We ran LDA on ordered Ge₀.₃₇₅Si₀.₆₂₅ [P4̄m2] and found that its volume is 21 Å³/atom. We ran PET-OMat-S (machine-learned potential) on fcc Ir [Fm-3m] (-1.5% biaxial strain in the (001) plane) and found that its volume is 14 Å³/atom. In experiments on unstrained Ir (Fm-3m), the volume is 14.15 Å³/atom (diffraction). We ran optB88-vdW on K2MgI4 [I4/mmm] and found that its volume is 40 Å³/atom. We ran EAM (force field) on γ-TiCu [P4/nmm] and found that its volume is 15 Å³/atom. Experiment gives it a volume of 14.22 Å³/atom (diffraction). We ran PET-OMAD-S (machine-learned potential) on zinc-blende GaP [F-43m] (+1.2% biaxial strain in the (001) plane) and found that its volume is 20 Å³/atom. In experiments on unstrained GaP (F-43m), the volume is 20.24 Å³/atom (diffraction). When Sc₃YN [Pm3̄m] is calculated with PET-MAD-S 1.6 (machine-learned potential), the volume is 20 Å³/atom. We ran PET-OMAD-S (machine-learned potential) on ruthenium ditelluride [Pa3̄] and found that its volume is 22 Å³/atom. In experiments on it, the volume is 21.75 Å³/atom (diffraction). We ran PBEsol on rock-salt lanthanum phosphide and found that its volume is 27 Å³/atom. In experiments on it, the volume is 27.18 Å³/atom (diffraction). When B1 hafnium monocarbide is calculated with vdW-DF-cx, the volume is 12 Å³/atom. When copper tantalum telluride [P4̄3m] is calculated with LDA, the volume is 24 Å³/atom. We ran MACE-MPA-0 (machine-learned potential) on hexagonal lithium peroxide and found that its volume is 9 Å³/atom. In experiments on it, the volume is 8.37 Å³/atom (diffraction). We ran PBE on Li₃Au [Fm3̄m] and found that its volume is 15 Å³/atom. Experimentally, it has a volume of 15.64 Å³/atom (diffraction). We ran r2SCAN on CaNiBN [P4/nmm] and found that its volume is 12 Å³/atom. We ran r2SCAN on Ga2AlP2Sb [I-4m2] and found that its volume is 23 Å³/atom. When ordered Mg₀.₂₅Zn₀.₇₅O [Pm3̄m] is calculated with SCAN, the volume is 10 Å³/atom. We ran MS2 on antifluorite lithium selenide (biaxially strained by +1% in the (111) plane) and found that its volume is 18 Å³/atom. Measurements on unstrained Li2Se (Fm-3m) find a volume of 18.05 Å³/atom (diffraction). When cubic BaF2 [Fm-3m] (at 2 GPa) is calculated with PET-OMAD-S+D3(BJ) (machine-learned potential), the volume is 18 Å³/atom. In experiments on BaF2 (Fm-3m) at ambient pressure, the volume is 19.86 Å³/atom (diffraction). When rutile germania [P4₂/mnm] is calculated with PET-OMAD-S (machine-learned potential), the volume is 9 Å³/atom. In the lab, GeO2 (P42/mnm) shows a volume of 9.21 Å³/atom (diffraction). We ran LDA on Y3PbS4 [Pm-3m] and found that its volume is 21 Å³/atom. We ran r2SCAN on w-boron nitride (pressure: 10 GPa) and found that its volume is 6 Å³/atom. Measurements on BN (F-43m) at ambient pressure find a volume of 5.91 Å³/atom (diffraction). We ran SCAN on CSi5 [I-4m2] and found that its volume is 16 Å³/atom. When rhombohedral Sb [R-3m] (at 2 GPa) is calculated with PBEsol, the volume is 29 Å³/atom. In experiments on Sb (R-3m) at ambient pressure, the volume is 30.21 Å³/atom (299 K, diffraction). We ran LDA on Sc₄Ag₃Rh [Im3̄m] and found that its volume is 18 Å³/atom. When B11 ZrAg is calculated with PBEsol, the volume is 19 Å³/atom. In the lab, it shows a volume of 19.85 Å³/atom (diffraction). We ran Stillinger-Weber (force field) on zinc telluride (pressure: 0.5 GPa) and found that its volume is 28 Å³/atom. In experiments on ZnTe (F-43m) at ambient pressure, the volume is 28.22 Å³/atom (diffraction). We ran PBEsol on B₂NAs [P4̄m2] (biaxially strained by -1% in the (100) plane) and found that its volume is 9 Å³/atom. We ran PBEsol on fcc lanthanum [Fm3̄m] and found that its volume is 34 Å³/atom. When it is measured, the volume is 37.13 Å³/atom (diffraction). We ran MACE-MPA-0 (machine-learned potential) on TiSiC2 [P3m1] (+2% uniaxial strain along [1-100]) and found that its volume is 12 Å³/atom. We ran SevenNet-0 (machine-learned potential) on PbTiS3 [P4mm] and found that its volume is 25 Å³/atom. We ran PET-OMAD-S (machine-learned potential) on InAlP2 [P-4m2] and found that its volume is 23 Å³/atom. When AuGa2 [Fm-3m] (at 10 GPa) is calculated with MACE-MPA-0 (machine-learned potential), the volume is 18 Å³/atom. When AuGa2 (Fm-3m) at ambient pressure is measured, the volume is 18.57 Å³/atom (diffraction). When AlBP2 [P3m1] (-1.5% uniaxial strain along [1-100]) is calculated with LDA, the volume is 15 Å³/atom.